Simulation summary

Calculations on the (112) surface of Mo7Tc (space group P4/mmm) with DFT (r2SCAN) yield a work function φ of 4.57 eV. With hybrid DFT (HSE06), we obtain for MgGa2GeN4 (space group Pmn21) a net spin moment of 0.00 μ_B/atom. With r²SCAN+rVV10, we obtain for CuGaSeS (space group Cc, #9) a calculated band gap E_g of 0.94 eV. Experimentally, CuGaSeS (I-42d) has an optical gap of 1.92 eV (temperature not clearly stated, probably 77 K, absorption). Calculations on Na2In3Ge (space group Cm, #8) with DFT (r2SCAN) yield an RMS Fermi velocity v_F,rms of 7.51 10⁵ m/s, an unscreened plasma frequency along a of 3.21 eV, a plasma frequency for light polarized along b of 4.32 eV and an intraband plasma frequency for c-axis polarisation of 3.28 eV. Calculations on Y2GeAs (space group R-3m, #166) with r²SCAN+rVV10 yield an intermediate-to-maximum principal plasma frequency ratio of 1, a solar absorption efficiency of a flat surface of 52 %, a visible light transmission (VLT) at 10 nm film thickness of 49 %, a plasmonic quality factor −ε_1/ε_2 at 633 nm of 0.09, a R at 633 nm of 43 % and a difference in reflectivity between polarization directions at a wavelength of 633 nm of 1 points. With r²SCAN+rVV10, we obtain for La3AgSnS7 (space group P63, #173) a r2SCAN-BTE κ_l ∥ a at 300 K of 1.55 W/mK, a lattice thermal conductivity along the b axis at 300 K (BTE, r2SCAN) of 1.55 W/mK, a lattice contribution to the c-axis thermal conductivity at 300 K from Boltzmann transport theory at the r2SCAN level of 2.84 W/mK, a mean free path above which phonons carry half of the heat at 300 K (Boltzmann transport, r²SCAN) of 36.0 nm, a directionally averaged lattice thermal conductivity κ_l at 300 K for a monoisotopic composition (Peierls–Boltzmann equation, r2SCAN) of 2.00 W/mK and a 4-phonon to total scattering rate ratio for heat-carrying modes (phonon BTE, r2SCAN, 300 K) of 7.0 %. With vdW-DF3-opt2, we obtain for 4Hc-TaSe2 an E_form of -0.82 eV atom⁻¹. Calculations on the (10-11) surface of YCo5 (space group P6/mmm) with DFT (r2SCAN) yield a specific surface energy of 2.14 J m-2. With r²SCAN0, we obtain for YPtF7 (space group P21, #4) a calculated lowest direct bandgap of 5.91 eV, a density of 5.50 g cm⁻³ and an energy above the convex hull of competing phases of 10 meV per atom. With r²SCAN+rVV10, at 300 K with vibrations, we obtain for Zr3Ag4Zn2 (space group Cccm) a r2SCAN volume at 300 K including vibrational effects of 17.87 A^3/atom. Calculations on PbCu2O2 (space group C2/c, #15) with r²SCAN+U yield a V/N of 15.1 A^3/atom. Measurements on PbCu2O2 (C2/c) find a volume of 15.08 Å³/atom (diffraction). With Boltzmann equation in the hybrid HSE06, we obtain for colquiriite-type LiCaCrF6 a κ_C/(κ_P + κ_C) at 300 K (phonon BTE, HSE06) of 15.39 % and an average phonon broadening relative to mode frequency at 300 K from the BTE with the HSE06 hybrid functional of 4.90 %.